orthorhombic Cd2 Mg1 Te3 (Cmc2_1), -0.75% strain applied along the [001] axis
functional: r2SCAN+D3(BJ)
volume: 34.0 Å³/atom

Sc2BiAsO6 (R3m)
functional: r2SCAN+D3(BJ)
volume: 14.5 Å³/atom

rocksalt ZrN, -2.4% strain applied along the [001] axis
functional: revTPSS
volume: 11.8 Å³/atom
experimental value: unstrained ZrN (Fm-3m): volume = 11.99 Å³/atom (diffraction)

Ta2RuRh (Fm-3m)
functional: SG4
volume: 15.7 Å³/atom

tetragonal H1 Na1 S1 (I4/m)
functional: r2SCAN
volume: 17.4 Å³/atom

orthorhombic ordered Ca0.25Sr0.75S (Cmmm)
functional: PBEsol
volume: 25.5 Å³/atom

orthorhombic C1 N3 Ta2 W2 (Pmm2)
functional: PBEsol
volume: 10.4 Å³/atom

orthorhombic O8 Pd1 Pt1 Ru2 (Immm)
functional: OFR2
volume: 10.6 Å³/atom

monoclinic Br4 Cl2 Cs1 Rb5 (C2/m)
functional: HSE12
volume: 41.4 Å³/atom

orthorhombic Al2 As2 Ga1 Sb1 (Imm2), under biaxial strain of +2.4% in the (010) plane
functional: LDA
volume: 24.9 Å³/atom

rhombohedral Al2 H3 Rb3 Sb3 Sc1 (R3)
functional: r2SCAN
volume: 28.4 Å³/atom

hexagonal ordered W0.25Mo0.75S2 (P-6m2)
functional: HSE06+D3(BJ)
volume: 16.7 Å³/atom